DFT results

r2SCAN meta-GGA predicts that ReTeSe in F-43m has a ρ$_{calc}$ of 9.58 g/cc and a cohesive energy per atom of 4.42 eV atom⁻¹.

HSE06 hybrid DFT gives Pd$_2$Li$_9$O$_4$F$_5$ in Immm a calculated band gap E$_g$ of 3.69 eV.

DFT (PBE) predicts that GaAuSr$_2$Si$_2$ in Imm2 has a ρ$_{calc}$ of 5.56 g/cc, a ΔE vs. competing phases of -31 meV atom⁻¹, a cohesive energy per atom of 3.59 eV atom⁻¹ and an electronic density of states at the Fermi level N(E$_F$) of 0.50 per eV per atom.

r2SCAN meta-GGA gives P2S8 in P1 a ρ$_{calc}$ of 2.01 g/cc, a ΔE vs. competing phases of 88 meV atom⁻¹ and a cohesive energy per atom of 3.11 eV atom⁻¹.

G0W0 from r2SCAN (with r2SCAN's spin-orbit coupling added) predicts that Tl2PdSe2 in Cmc21 has a calculated E$_g$^dir (G0W0+SOC) of 0.88 eV and a calculated direct QP gap minus fundamental QP gap (G_0W_0, SOC included) of 0.56 eV.

r2SCAN+rVV10 gives Bi$_2$Pb$_3$Te$_6$ in R$\bar{3}$m a calculated band gap E$_g$ of 0.84 eV.

r2SCAN+U gives AlCoO$_3$ in R3c (without spin polarization) an atomic volume of 8.5 Å3/atom.

DFT (PBE) gives Ta4Ni3P in I4/mcm a magnetic moment of 0.00 μB/atom.

r2SCAN meta-GGA gives MnSr$_3$N$_3$ in P6$_3$/m a maximum atomic magnetic moment μ$_{max}$ of 1.17 μ_B and an absolute spin polarisation at the Fermi level of 77 %.

r2SCAN meta-GGA gives Cs$_2$Ge$_5$ in P6$_3$/mmc a magnetic moment of 0.00 μB/atom.

an independent-particle absorption spectrum (r2SCAN+D4, shifted to HSE06's gap) predicts that Y$_7$Te$_8$I$_5$ in Cm (gap: HSE06, wavelength: 589, thickness: 500) has a calculated absorption onset offset E$_{onset}$ − E$_g$ of 0.58 eV, a polarization anisotropy of the absorption onset of 0.77 eV, an α(589 nm) of 0.85 per μm and a theoretical maximum solar cell efficiency for a film 500 nm thick of 18.1 %.

r2SCAN meta-GGA predicts that LiPF$_6$ in R$\bar{3}$ has a bulk modulus B$_0$ of 24 GPa.

r2SCAN meta-GGA predicts that trirutile-type MgBi$_2$O$_6$ has an electronic part of the relative permittivity at the r²SCAN level of 6.02.

DFT (PBE) gives Mn$_2$KO$_4$ in C2/m a heat of formation of -1.72 eV atom⁻¹.

HSE06 hybrid DFT gives Bi2MoO5I2 in Amm2 a calculated band gap E$_g$ of 1.68 eV.

HSE06 hybrid DFT gives EuGa2H8 in I-4 an atomic volume of 13.2 Å3/atom.

HSE06 hybrid DFT gives tetragonal TlSe in I4/mcm a calculated direct gap E$_g$^dir of 1.29 eV and a ρ$_{calc}$ of 7.95 g/cc. As measured, TlSe (I4/mcm) has a smallest direct gap of 0.99 eV (in the basal plane, polarised optical measurement) and a density of 8.15 g/cm³ (tetragonal).

r2SCAN+U predicts that Sr8Ni8O23 in P1 has a ρ$_{calc}$ of 5.29 g/cc and a ΔE vs. competing phases of 27 meV atom⁻¹.

r2SCAN+U predicts that monoclinic TiO (without spin polarization) has a heat of formation of -2.56 eV atom⁻¹. Experimentally, TiO (monoclinic, C2/m) has a formation enthalpy of -2.812 eV/atom (298 K).

r2SCAN+rVV10 gives AlPS$_4$ in P$\bar{4}$2c a bulk modulus B$_0$ of 20 GPa.

r2SCAN meta-GGA gives In$_2$CoSc in Cmcm an atomic volume of 19.1 Å3/atom.

DFT (PBE) gives AlNaK$_2$H$_6$ in Fm$\bar{3}$m a heat of formation of -0.24 eV atom⁻¹.

r2SCAN+U predicts that VO2F in Cc has an atomic volume of 12.2 Å3/atom.

r2SCAN meta-GGA predicts that ReOsO$_6$ in Fm$\bar{3}$m has a ρ$_{calc}$ of 7.50 g/cc, a ΔE vs. competing phases of -15 meV atom⁻¹, a cohesive energy per atom of 5.51 eV atom⁻¹ and an electronic density of states at the Fermi level N(E$_F$) of 0.18 per eV per atom.

r2SCAN meta-GGA predicts that ZnMn$_2$B$_2$O$_6$ in P2$_1$2$_1$2 has a ρ$_{calc}$ of 4.41 g/cc, a ΔE vs. competing phases of 28 meV atom⁻¹ and a cohesive energy per atom of 5.57 eV atom⁻¹.

r2SCAN meta-GGA predicts that InCdAcO$_4$ in C2/c has a ρ$_{calc}$ of 7.74 g/cc, a ΔE vs. competing phases of 51 meV atom⁻¹ and a cohesive energy per atom of 4.92 eV atom⁻¹.

r2SCAN+D4 gives P$_4$S$_{12}$ in P1 a magnetic moment of 0.00 μB/atom.

r2SCAN+rVV10 predicts that NbCsBr$_3$ in P6$_3$/mmc has a calculated band gap E$_g$ of 1.39 eV.

HSE06 hybrid DFT gives SrNaSb in F$\bar{4}$3m a calculated band gap E$_g$ of 2.16 eV.

r2SCAN+rVV10 predicts that NbTiBa$_2$S$_6$ in P$\bar{6}$m2 has an atomic volume of 23.1 Å3/atom.

r2SCAN meta-GGA gives Ce2Pt3Ge5 in Ibam a ρ$_{calc}$ of 10.57 g/cc, a ΔE vs. competing phases of 1 meV atom⁻¹, a cohesive energy per atom of 5.33 eV atom⁻¹ and an electronic density of states at the Fermi level N(E$_F$) of 0.36 per eV per atom.

r2SCAN meta-GGA gives PaPt2Ga in P63/mmc an atomic volume of 18.9 Å3/atom.